Computed values

TiSiGe (P2/c, no. 13) by PBE (remark: doubtful: it includes the strain energy of another functional's geometry) => formation enthalpy -0.5 eV/atom
palladium cobalt silicide Pd₄Co₂Si₃ (Amm2, no. 38), (0 1 0) slab, t_film = 5.2 Å by PBE => WF 4.6 eV
TiPtSeS2Te, sheet by PBE => mixing enthalpy ΔH_mix with respect to TiPtSe₃Te and TiPtS₃Te in the same 2D structure -20.61 meV per atom
ordered Ge₀.₅Si₀.₅O₂ (C2, no. 5), Al incorporated on the Si sublattice (AlSi), 12.5% Al substitution by PBE+rVV10L => M_tot per cell 1.004 μB, largest local magnetic moment (spin contribution) 0.207 μB
NaCl (sodium chloride), (001) thin film, roughly 14 Å in thickness, outermost Na sites occupied by Ag by HSE06@PBE => electron affinity (EA) 3.7 eV
SrPbHfTiO₆ (I4̄, no. 82) by PBEsol (remark: doubtful: it includes the strain energy of another functional's geometry) => mixing enthalpy with respect to I4/m Sr₂HfTiO₆ and I4/m Pb₂HfTiO₆ -1.709 meV per atom
NbNO (I4₁md, no. 109), (1 1 0) slab, t_film = 5.6 Å by PBE => surface energy per unit area 1.1 J m-2
rocksalt thorium mononitride (Fm3̄m, no. 225), (0 0 1) slab, t_film = 7.7 Å by PBEsol => WF 2.2 eV [experimental value: ThN (Fm-3m): work function = 3.1 eV]
6H-zinc sulfide, (101̄0) slab, t_film = 11.1 Å by LDA => E_vac − E_VBM 5.1 eV [experimental value: ZnS (phase not stated): ionisation energy = 7.5 eV]
MgZnTeSe (R3m) by HSE06 => calculated band gap 1.5 eV
B1 calcium selenide, (1 1 0) slab, t_film = 10.5 Å by PBEsol => E_vac − E_VBM 4.3 eV
Pb₆S₃Se₂Te (C2/m, no. 12), (1 0 0) slab, t_film = 19.2 Å by PBEsol => E_vac − E_VBM 4.4 eV
Bi2GaAlO6 (R3), Ti substituting for Bi (site 1 of 2), 1 in 8 by LDA => substitution energy E_sub -2.5 eV
cerium iron silicide CeFe₂Si₂ (I4/mmm, no. 139), (1 0 1) slab, t_film = 10.9 Å by LDA (remark: doubtful) => calculated band gap 0.0 eV
niobium tungsten molybdenum selenide NbW₂MoSe₈ (Pmm2, no. 25) by GFN1-xTB (tight binding) => electronic DOS in a window of about ±0.4 eV centered on the Fermi energy 0.300 states/eV per atom
Cd3SSeTe (Imm2) by PBE => mh* (harmonic average over directions) 0.151 m0
3R-WS2 (R3m), sheet, 3 layers by r2SCAN (remark: doubtful) => E_vac − E_VBM 5.3 eV [experimental value: WS2 (R3m): ionisation energy = 5.74 eV (film, 1 layer)]
rhombohedral perovskite lanthanum gallate, (112̄0) slab, t_film = 5.6 Å by PBE => surface energy per unit area 0.8 J m-2
MnS2 (Pa-3), (001) surface, 5.4 Å film by PBEsol (remark: doubtful) => electronic DOS in a window of about ±0.2 eV centered on the Fermi energy 0.247 states/eV per atom, spin polarisation of the electronic states near the Fermi level -77.82 %
In₅GaAsN₅ (Cm, no. 8) by LDA => average volume per atom 16 Å³ per atom
copper tin oxide CuSnO₂ (P4mm, no. 99), atomically thin sheet, 1L nanosheet by rev-vdW-DF2 (remark: doubtful) => energy of cleavage 0.3 J m-2
SrCaTi2O6 (I-42m), neutral Ca vacancy, 40-atom cell by r2SCAN (remark: doubtful) => M_tot per cell 2 μB
α-Zr (P63/mmc), (10-10) surface, 5.5 Å film by PBE => electronic DOS in a window of about ±0.4 eV centered on the Fermi energy 1.726 states/eV per atom
cesium palladium iodide Cs₂PdI₆ (I4/mmm, no. 139), (1 0 0) slab, t_film = 4.6 Å by PBEsol (remark: doubtful: it includes the strain energy of another functional's geometry) => surface energy per unit area 0.1 J m-2
Sr₂AlTaO₆ (strontium aluminum tantalate) (C2/m, no. 12), Mg incorporated on the Al sublattice (MgAl), 1/4 substitution by PBEsol => lattice parameter a 9.587 Å, b-axis lattice constant 5.533 Å, unit-cell edge length c 5.536 Å, mean dopant–neighbour distance over the 6 closest atoms 2.000 Å, relative change in mean atomic volume 1.881 %
indium gallium aluminum oxide In₂GaAlO₆ (R3̄, no. 148) by SevenNet-0+D3(BJ) (machine-learned potential) => formation enthalpy -2.0 eV/atom
GeSb₂Se₄ (R3m, no. 160), atomically thin sheet, 1L nanosheet by r²SCAN+rVV10 (remark: doubtful) => electron affinity (EA) 4.7 eV
lithium iron phosphide LiFeP (P4/nmm, no. 129), Pt incorporated on the Fe sublattice (PtFe), 1/8 substitution by r2SCAN => electronic DOS in a window of about ±0.4 eV centered on the Fermi energy 0.360 states/eV per atom
yttrium scandium indium nitride YScInN₃ (P3m1, no. 156), (112̄0) slab, t_film = 10.0 Å by MACE-MPA-0+D3(BJ) (machine-learned potential) => surface energy per unit area 2.2 J m-2
Mg5Zn3 (Amm2) by SevenNet-l3i5 (machine-learned potential) => highest zone-center phonon frequency of the computed cell 261.5 1/cm
lanthanum thorium tungsten boride LaThW₂B₈ (Amm2, no. 38) by PBEsol => average volume per atom 11 Å³ per atom
ordered Ta₀.₂₅Nb₀.₇₅N (Imm2, no. 44), (1 0 0) slab, t_film = 4.4 Å by r2SCAN => electronic DOS in a window of about ±0.2 eV centered on the Fermi energy 0.634 states/eV per atom